| formula | symmetry | system | functional | average volume per atom [Å³/atom] | experiment |
|---|---|---|---|---|---|
| intermetallic Ti₂Ru₄IrAl₃ | P4mm | - | SevenNet-0 (machine-learned potential) | 14.1 | - |
| HfWSiPd | Pmmm | at 5 gigapascals | GGA-PBE | 15.7 | - |
| ordered TiTa₀.₅Nb₀.₅Al₆ | Pmmm | - | GGA-PBEsol | 15.6 | - |
| 2H-AlP | - | - | PBE+D4 | 20.3 | - |
| ordered Ge₀.₂₅Si₀.₇₅O₂ | Immm | - | r2SCAN meta-GGA | 8.2 | - |
| ordered CdS₀.₂Se₀.₈ | R3m | - | GGA-PBEsol | 27.5 | - |
| thallium vanadium oxide (Tl₄V₂O₇) | P-3m1 | ε_[1-100] = -1%, uniaxial | GGA-PBE | 19.4 | unstrained Tl4V2O7 (P-3m1): volume = 18.17 Å³/atom (293 K, diffraction) |
| intermetallic WMo₂Pt₆ | C2/m | ε_[001] = -1.6%, uniaxial | GGA-PBEsol | 14.8 | - |
| Sn3GeO8 | Pmmm | - | PET-OMat-S (machine-learned potential) | 11.9 | - |
| Ga₃CdZn₂Sc₃O₁₂ | Cm | ε_[010] = -1%, uniaxial | GGA-PBEsol | 11.5 | - |
| AlGaNP | P3m1 | ε_[11-20] = +1.2%, uniaxial | GGA-PBEsol | 15.5 | - |
| ordered GaTe₀.₅Se₀.₂₅S₀.₂₅ | P3m1 | 25% unlike-species pairs, P3m1 ordering | PBE+D3(BJ) | 26.4 | - |
| rock-salt RbF | Fm-3m | - | PBE+D3(BJ) | 23.0 | volume = 22.43 Å³/atom (diffraction) |
| HfGeSi2O8 | Imm2 | at 10 GPa | SevenNet-l3i5 (machine-learned potential) | 9.2 | - |
| scandium gallium oxide (ScGa₃O₆) | Cm | (001) plane strained biaxially by +2.4% | PET-OMat-S (machine-learned potential) | 11.9 | - |
| ordered AlP₀.₅As₀.₅ | P3m1 | (0001) plane strained biaxially by +2.4% | DFT-LDA | 21.9 | - |
| TaMo | Pm-3m | - | vdW-DF-cx | 16.4 | - |
| rhombohedral AlLaO₃ | - | (0001) plane strained biaxially by +1.6% | PET-OMat-S (machine-learned potential) | 11.4 | unstrained AlLaO3 (R-3c): volume = 10.85 Å³/atom (diffraction) |
| tiemannite (HgSe) | - | (111) plane strained biaxially by -1.2% | PBEsol+D3(BJ)-ATM | 27.7 | unstrained HgSe (F-43m): volume = 28.15 Å³/atom (diffraction) |
| tetragonal perovskite TiPbO₃ | - | (001) plane strained biaxially by +2% | GGA-PBE | 13.9 | unstrained TiPbO3 (P4mm): volume = 12.62 Å³/atom (298 K, diffraction) |
| γ-CuBr | - | (001) plane strained biaxially by +1% | GGA-PBEsol | 21.9 | unstrained CuBr (F-43m): volume = 23.03 Å³/atom (diffraction) |
| Zn₃Hg₃STe₅ | P3m1 | - | Stillinger-Weber (force field) | 29.1 | - |
| MgSr₂Ge₂O₇ | P-42₁m | ε_[001] = +0.5%, uniaxial | r2SCAN meta-GGA | 14.9 | - |
| MoSeTe | P-6m2 | (0001) plane strained biaxially by -1% | DFT-LDA | 21.6 | - |